Simulation summary

PBEsol predicts that rhombohedral Cd2Zn3S3Se2 [R3m] (uniaxial [0001] strain of +3%, laterally clamped) has a calculated band gap E_g of 0.97 eV. HSE06 predicts that a sheet of WS2 (+4.8% biaxial strain in its plane) has a calculated band gap E_g of 1.36 eV. HSEsol gives trigonal CdHgSeTe [P3m1] a calculated band gap E_g of 0.20 eV. PBE+D3(BJ) predicts that α-ZrNCl has a calculated band gap E_g of 1.84 eV. When ZrNCl (R-3m) is measured, the band gap is 3.0 eV. GLLB-SC predicts that tetragonal SrCa3Hg2Sn2 intermetallic [P-4m2] has a calculated band gap E_g of 0.55 eV. PBE gives Na2Au2PbGe [Cm] (+1.5% biaxial strain in the (001) plane) a calculated band gap E_g of 0.00 eV. HSE06@PBE gives SiO2 [P6222] (+1% biaxial strain in the (0001) plane) a calculated band gap E_g of 7.35 eV. As measured, unstrained SiO2 (amorphous, fused silica) has a band gap of 9.0 eV (298 K). LDA+SOC gives HBr phase III [Cmc21] a calculated band gap E_g of 4.16 eV. BLYP predicts that trigonal ordered Hg0.5Mg0.5S [P3m1] has a calculated band gap E_g of 0.80 eV. PBE0@PBE gives monoclinic MgCdZn2O4 (magnesium cadmium zinc oxide) [Pm] a calculated band gap E_g of 3.09 eV. PBEsol predicts that Si has a calculated band gap E_g of 0.50 eV. As measured, Si (Fd-3m) has a band gap of 1.1 eV (diamond cubic). LAK predicts that orthorhombic ZnHf2O5 (zinc hafnium oxide) [Cmcm] has a calculated band gap E_g of 4.61 eV. HSE06@PBE gives GaAlSb2 [R3m] a calculated band gap E_g of 0.89 eV. SCAN predicts that WMo3C4 [P63/mmc] (+1.2% biaxial strain in the (0001) plane) has a calculated band gap E_g of 0.00 eV. B3LYP gives trigonal CaMg2Bi2 intermetallic [P-3m1] (-4.5% [11-20] uniaxial strain) a calculated band gap E_g of 1.57 eV. HSE06@PBE gives trigonal InAl2Sb3 (indium aluminum antimonide) [P3m1] a calculated band gap E_g of 1.06 eV.